crystal  symmetry  system  method  remark  result  experimental value
MgCdZn₂O₄  Ima2  -  PBEsol+U  doubtful: it includes the strain energy of another functional's geometry  E − E(Pm ordering) -0.358 meV/atom  -
TiHf₂NbO₈  P2  -  DFT-r2SCAN  doubtful: it includes the strain energy of another functional's geometry  ΔEf -3.45 eV atom⁻¹  -
GaTe  -  atomically thin sheet, uniaxial ΔL/L0 = +3% along the in-plane direction orthogonal to a shortest lattice vector  PBE+D3(BJ)  -  CBM depth below vacuum 3.92 eV  -
tetragonal PbTiO₃  P4mm  (001) in-plane biaxial strain of -1.2%  DFT-PBEsol  -  relative change in the (001) interplanar spacing 4.208 %  -
CsCl-type PdLi  Pm-3m  +2% biaxial strain in the (001) plane  DFT (LDA)  -  lowest zone-centre optic mode frequency (negative when imaginary) 386.1 cm^-1  -
2H-CuGaO2  P63/mmc  +3% biaxial strain in the (0001) plane  DFT-PBEsol  -  unit cell dimension a 3.060 Å; lattice parameter c 11.26 Å; D_calc 6.014 g/cm³; nearest-neighbor distance averaged over all atoms 1.882 Å; minimum distance from O to its nearest neighbors 1.836 Å; distance from oxygen to the furthest atom in its first coordination sphere 2.020 Å  unstrained CuGaO2 (R-3m): density 6.034 g/cm³ (X-ray)
LaBiAl2O6  P42/mcm  at 4 GPa  DFT-r2SCAN  -  average electron effective mass 0.49 m_e  -
In₃AlP₄  Amm2  uniaxially strained by +2% along [010]  DFT-PBE  -  computed bandgap 0.84 eV  In3AlP4 (alloy, P63mc): band gap 2.05 eV (nanostructure, 300 K, cathodoluminescence)